Computed values

According to PET-OMat-S (machine-learned potential), intermetallic WRu5Al4 (P4/mmm) (remark: without LO-TO splitting) has a highest Γ-point phonon frequency of 327 1/cm.
According to RS-DDH, O6 P4 S1 (P2_1/c) (at 1 GPa) has a calculated minimum direct band gap of 5.676 eV.
According to r2SCAN, the zirconium palladium silicide Zr2PdSi2 (Immm) (at 3 GPa) has a longest Pd–X distance (X = first-shell neighbor) of 2.423 Å and a relative volume change of -1.784 %.
According to PBEsol+DMFT, intermetallic Hf3NbRh12 (Im-3m) (at 8 GPa) has a largest long-lived d-shell local moment in the paramagnetic state of 0.063 μ_B, a maximum instantaneous local moment of a d shell of 1.703 μ_B and a QP mass enhancement of 1.116.
At the LDA level, BiI3-type FeCl3 (remark: not the ground state; doubtful: the smearing may have much effect on the result) shows a maximum atom-resolved spin moment of 3.714 μ_B. Experiment gives it an ordered moment of 4.3 μB (for Fe, 4.2 K).
At the HSE06+D3(BJ) level, Hf1 S1 Se1 (C2/m) (at 1.5 GPa) shows a calculated minimum direct band gap of 1.372 eV.
At the r2SCAN+rVV10 level, CuPbS3 (P21/m) (remark: doubtful: the cell's symmetry or starting geometry may have kept it from a lower structure) shows an electronic density of states near the Fermi level (within about 0.2 eV) of 0.466 states/eV per atom.
At the TM level, intermetallic IrPtNi2Al4 (I4mm) (uniaxial [110] strain of +1.5%) shows an electronic density of states near the Fermi level (within about 0.2 eV) of 0.467 states/eV per atom.
According to MACE-MPA-0 (machine-learned potential), the magnesium tungsten nitride MgWN2 (P6_3/mmc) (+1% (0001) biaxial strain) has a cell volume per atom of 10.2 A^3/atom.
According to r2SCAN, the palladium telluride PdTe5 (C2/m) (-2% (001) biaxial strain) has a calculated band gap of 0.00 eV.
According to PBEsol, Hg4 Se1 Te4 Zn1 (I-4m2) has a calculated band gap of 0.00 eV.
According to r2SCAN, Ti3MoSi4 (Pmmm) (+3% biaxial strain in the (001) plane) has an electronic density of states near the Fermi level (within about 0.2 eV) of 0.543 states/eV per atom, a strain energy of 13.41 meV atom⁻¹ and a mean biaxial stress (tension positive) of 5.276 GPa.
At the PBEsol+U level, Hf2AlO (P63/mmc) shows an electronic density of states near the Fermi level (within about 0.2 eV) of 0.550 states/eV per atom.
At the HSE06 level, Cu1 P1 S3 (P4_2/mnm) (at 3 GPa) shows a cell volume per atom of 19.7 A^3/atom.
At the SCAN level, intermetallic NiAu2 (Cmcm) shows an energy relative to the ordered I4/mmm structure of 34.55 meV atom⁻¹.
At the WC level, intermetallic YbPt (Pm-3m) (+1.2% (111) biaxial strain) (remark: doubtful: the average over energy may be far from the value at the Fermi level itself, and can even change the other way) shows an electronic density of states near the Fermi level (within about 0.2 eV) of 10.17 states/eV per atom.
According to PBEsol, Ba2HfZrF12 (C222) (+1% biaxial strain in the (100) plane) (remark: doubtful) has a harmonic mean of the directional hole effective masses of 1.765 m₀.
At the HSE06+D3(BJ) level, the copper gallium telluride CuGaTe2 (Pm) (+0.8% (001) biaxial strain) shows a calculated minimum direct band gap of 0.909 eV. Experimentally, unstrained CuGaTe2 (I-42d) has a band gap of 1.2 eV.
According to PET-MAD-S 1.6 (machine-learned potential), the titanium tungsten phosphide Ti2WP2 (P4/mbm) (at the lattice parameters of Ti2WB2) has an elastic modulus C44 of 239.7 GPa, a Poisson's ratio (Voigt–Reuss–Hill average) of 0.289, an aggregate compressional wave velocity V_P of 8.461 km s⁻¹, a polycrystalline transverse sound velocity of 4.612 km s⁻¹ and a Debye temperature from elastic constants of 677.8 K.
At the PBEsol level, intermetallic Pt7Al (Fm-3m) (uniaxial [111] strain of +2%) (remark: doubtful: the average over energy may be far from the value at the Fermi level itself, and can even change the other way) shows an electronic density of states near the Fermi level (within about 0.2 eV) of 1.071 states/eV per atom.
According to HSE06, the lithium tantalum oxide LiTaO3 (Pnma) (at 6 GPa) has a longest O–X distance (X = first-shell neighbor) of 2.075 Å and a relative volume change of -9.545 %.
According to rev-vdW-DF2, the tantalum niobium palladium selenide TaNbPdSe6 (Cm) has an electronic density of states near the Fermi level (within about 0.2 eV) of 0.169 states/eV per atom.
At the rVV10 level, the hafnium vanadium platinum selenide HfVPt2Se8 (P2/m) (ferromagnetic (001) sheets with alternating magnetization) shows a cell volume per atom of 23.0 A^3/atom.
At the r2SCAN-L level, the scandium cadmium aluminum oxide ScCd3AlO6 (R3m) shows a calculated minimum direct band gap of 0.904 eV.
At the SevenNet-0 (machine-learned potential) level, USbBi (P4/nmm) (+1.2% biaxial strain in the (100) plane) shows a cell volume per atom of 29.0 A^3/atom.
At the r2SCAN level, C2 Li1 O6 V1 (R-3) shows a Voigt–Reuss–Hill shear modulus of 47.69 GPa, an E_Hill of 119.9 GPa, an elastic modulus C11 of 202.7 GPa, an elastic modulus C12 of 58.93 GPa, an elastic modulus C13 of 32.85 GPa and an elastic modulus C33 of 118.0 GPa.
At the MACE-MPA-0 (machine-learned potential) level, Cd2 Hg2 S1 Te3 (Pmmm) (remark: without LO-TO splitting) shows a highest Γ-point phonon frequency of 143 1/cm.
At the GFN1-xTB (tight binding) level, Mo3 Nb1 Se7 Te1 (P3m1) (+1% (0001) biaxial strain) (remark: doubtful: the average over energy may be far from the value at the Fermi level itself, and can even change the other way) shows an electronic density of states near the Fermi level (within about 0.4 eV) of 0.353 states/eV per atom.
At the BEEF-vdW level, the lanthanum manganese germanide LaMnGe (P4/nmm) (uniaxial [001] strain of -2%) shows an electronic density of states near the Fermi level (within about 0.2 eV) of 0.891 states/eV per atom, a spin polarisation near the Fermi level of -63.78 %, a maximum atom-resolved spin moment of 2.176 μ_B, a strain energy of 1.310 meV atom⁻¹ and a σ (uniaxial, tension positive) of -0.752 GPa. In the lab, unstrained LaMnGe (P4/nmm) shows an ordered moment of 3.58 μB (for Mn, 2 K, neutron powder diffraction).
At the LDA level, Ru2FeAl (Fm-3m) (-0.8% biaxial strain in the (110) plane) (remark: not the ground state) shows a net magnetic moment μ of 0.70 μB per atom.
At the PBEsol level, intermetallic PtFeCo6 (Cmmm) shows a net magnetic moment μ of 1.60 μB per atom.
At the PBEsol level, intermetallic TaCoCu4 (F-43m) shows an electronic density of states near the Fermi level (within about 0.2 eV) of 0.413 states/eV per atom, a Voigt–Reuss–Hill shear modulus of 80.78 GPa, an E_Hill of 214.6 GPa, an elastic modulus C11 of 335.7 GPa, an elastic modulus C12 of 145.2 GPa and an elastic modulus C44 of 72.35 GPa.